compound, symmetry, case, measured, method, remark, result
tetragonal PdPt6Ti, "P4/mmm, No. 123", under biaxial strain of -1% in the (001) plane, -, EAM (force field), without LO-TO splitting, highest Γ-point phonon frequency 254 cm^-1
tetragonal Ag5MgSr, "I-4m2, No. 119", -, -, r²SCAN, -, atomic volume 20.7 Å3/atom
Li2CdGeSe2Te2, C2, -, -, r²SCAN, -, atomic volume 27.6 Å3/atom
KAlS2, R-3m, -, -, LDA, -, atomic volume 19.5 Å3/atom
rhombohedral BBr2KMgO3Zn, "R3, No. 146", -, -, HSE06, -, unit-cell parameter a 4.973 Å; c-axis length 29.14 Å; theoretical density 2.773 g/cm³; mean nearest-neighbour distance 1.961 Å
rhombohedral CdIn2O6Zn2, "R3m, No. 160", under biaxial strain of -1.5% in the (11-20) plane, -, HSE06, -, theoretical smallest valence-to-conduction band gap at the same k-point 2.095 eV; E_strain 3.440 meV atom⁻¹; mean in-plane stress (negative in compression) -2.703 GPa
Sc3InN4, Cmmm, +1.5% biaxial strain in the (001) plane, -, r²SCAN, -, E_strain 6.978 meV atom⁻¹; mean in-plane stress (negative in compression) 6.554 GPa
tetragonal GeSbV, "I4mm, No. 107", using the VGeAs cell parameters, -, LDA, -, lowest optical phonon frequency at Γ (imaginary shown as negative) 203.2 cm^-1
orthorhombic Al2B2InN5, "Imm2, No. 44", under uniaxial strain of +1.5% in the [001] direction, -, r²SCAN, -, lowest optical phonon frequency at Γ (imaginary shown as negative) 132.0 cm^-1
cubic PPdY, "F-43m, No. 216", -, -, r²SCAN, -, hole eff. mass (directional harmonic avg.) 0.153 mₑ
monoclinic Sb4VW, "Cm, No. 8", -, -, HSE06, -, formation enthalpy 0.02 eV per atom
NaCa2AlS4, I-42m, -, -, PBEsol, -, formation enthalpy -1.56 eV per atom
MgLa2Y, P4mm, -, -, OFR2, -, atomic volume 31.6 Å3/atom
YZrSn4, F-43m, -, -, PBEsol, without LO-TO splitting, highest Γ-point phonon frequency 216 cm^-1
rhombohedral ordered In0.4Ga0.2Al0.4Sb, "R3m, No. 160", -, -, r2SCAN+D3(BJ)-ATM, -, atomic volume 31.2 Å3/atom
rhombohedral Be2SSe4Zn3, "R3m, No. 160", -, -, LDA+U, doubtful, electron effective mass 0.19 mₑ
tetragonal MgTi2, "I4/mmm, No. 139", -, -, LDA+SOC, -, formation enthalpy 0.03 eV per atom
cubic Ba3BiO, "Pm-3m, No. 221", -, -, revTPSS, -, DOS within ~0.2 eV of E_F 0.535 states/eV per atom
RuCu3Al4, P4/mmm, -, -, r²SCAN, -, atomic volume 13.0 Å3/atom
monoclinic ordered Zr0.5Ti0.5Se2, "P2/m, No. 10", -, -, BEEF-vdW, doubtful: it relaxed to a cell whose proportions differ from the given one's by over 8%, lowest optical phonon frequency at Γ (imaginary shown as negative) -93.32 cm^-1
trigonal CN3NbV3, "P3m1, No. 156", using the NbW3CN3 cell parameters, -, PBEsol, -, resistivity ρ at 300 K 46.6 μΩ·cm
tetragonal ordered HgCuAs0.75P0.25, "I4mm, No. 107", -, -, PET-OMAD-S (machine-learned potential), -, lowest optical phonon frequency at Γ (imaginary shown as negative) -36.05 cm^-1
orthorhombic ordered PtCd0.5Zn0.5, "Pmmm, No. 47", -, PtCd0.5Zn0.5 (P4/mmm): volume = 15.22 Å³/atom (diffraction), MS0, -, atomic volume 15.3 Å3/atom
Fe3Cu, I4/mmm, -, -, HSE06, -, DOS within ~0.2 eV of E_F 0.347 states/eV per atom; spin polarization near E_F -39.07 %; maximum site-projected spin moment 3.180 μ_B